Al2CuAgTe4 (space group I-42m) was studied in HSEsol, where its calculated smallest direct gap equals 1.399 eV.
Within DFT (LDA), the (001) surface plane of NaP (sodium monophosphide) (space group P212121) (15.1 Å thin film) is found to have a calculated smallest direct gap of 1.011 eV.
The (100) surface plane of AgIBr2 (space group C2/m) (11.0 Å thin film) was studied in sX-LDA, where its calculated smallest direct gap equals 1.255 eV.
An atomically thin sheet of SnFBr (space group P21/m) (2-layer stack) was studied in hybrid DFT (HSE06), where its calculated smallest direct gap equals 4.384 eV.
Within N12-SX, the (010) surface plane of Al3InP3As (space group Cm) (6.0 Å thin film) is found to have a calculated smallest direct gap of 1.050 eV.
The (010) surface plane of Cd2Tl3I7 (space group Pbam) (7.4 Å thin film) was studied in hybrid DFT (HSE06), where its calculated smallest direct gap equals 3.189 eV.
Within hybrid DFT (HSE06), MgCdSSe (space group Pmc21) is found to have a calculated smallest direct gap of 2.822 eV.
The (100) surface plane of AlGa2P3 (space group C2) (11.6 Å thin film) was studied in HSE06@PBE, where its calculated smallest direct gap equals 1.935 eV.
As measured, bulk ScNbO4 (monoclinic wolframite-type, P2/c) has a band gap of 4.8 eV (powder, UV-vis diffuse reflectance). Within DFT (PBEsol), the (010) surface plane of ScNbO4 (scandium orthoniobate) (space group C2/c) (10.5 Å thin film) (remark: doubtful: the cells may differ in a second way, such as a distortion that only some of them made, so their differences needn't come from the stated change) is found to have a calculated smallest direct gap of 3.367 eV.
Within HISS, the (110) surface of Ga2Si2O7 (space group C2/m) (14.5 Å film) is found to have a calculated smallest direct gap of 6.294 eV.
The (11-20) surface plane of Cd5SSeTe3 (space group R3m) (8.9 Å thin film) was studied in SCAN+rVV10, where its calculated smallest direct gap equals 1.637 eV.
When bulk HgSe (F-43m) is measured, the band gap is 0.0 eV (zero-gap material). The (100) surface of HgSe (space group Pmn21) (7.9 Å film) was studied in sX-LDA (remark: doubtful: a label or description may not fit the structure that was computed), where its calculated smallest direct gap equals 0.990 eV.
In experiments on ZnCd2Se3 (alloy, P63mc), the band gap is 1.99 eV (295 K, photoluminescence). ZnCd2Se3 (space group P31m) was studied in HISS, where its calculated smallest direct gap equals 2.098 eV.
Within r2SCAN+D4, the (010) surface of Na5InO4 (space group Pmmn) (11.4 Å film) is found to have a calculated smallest direct gap of 1.851 eV.
The (010) surface plane of ZnWO4 (zinc tungsten oxide) (space group P21/c) (11.7 Å thin film) was studied in HISS, where its calculated smallest direct gap equals 4.656 eV.
Within DFT (r2SCAN), a (010)-oriented film of AuYSrSe3 (roughly 8 angstroms thick, using the ordered phase's crystallographic axes, outermost selenium atoms replaced by tellurium) is found to have a calculated smallest direct gap of 1.407 eV.
The (11-20) surface plane of Al2In3N2P3 (space group R3m) (3.8 Å thin film) was studied in HSE12, where its calculated smallest direct gap equals 3.109 eV.
Within DFT (PBEsol), the (11-20) surface plane of Pb3MgS2Se2 (space group R3m) (4.1 Å thin film) is found to have a calculated smallest direct gap of 2.236 eV.
Within hybrid DFT (HSE06), the (010) surface of AlNbO4 (space group C2/c) (10.1 Å film) is found to have a calculated smallest direct gap of 4.560 eV.
GeSc2Te4 (space group I-4m2) was studied in hybrid DFT (HSE06), where its calculated smallest direct gap equals 0.852 eV.
A (100)-oriented film of BiCdBaF (roughly 9 angstroms thick, using the ordered phase's crystallographic axes, outermost bismuth atoms replaced by antimony) was studied in HISS, where its calculated smallest direct gap equals 1.283 eV.
In experiments on BiCuS2 (Pnma), the band gap is 1.65 eV (approximate value). BiCuS2 (space group R-3m) was studied in hybrid DFT (HSE06), where its calculated smallest direct gap equals 2.413 eV.
The (110) surface plane of Li2NaSb (space group Fm-3m) (21.5 Å thin film) was studied in DFT (r2SCAN), where its calculated smallest direct gap equals 1.310 eV.
Ag2TeI4 (space group I4/m) was studied in hybrid DFT (HSE06), where its calculated smallest direct gap equals 2.405 eV.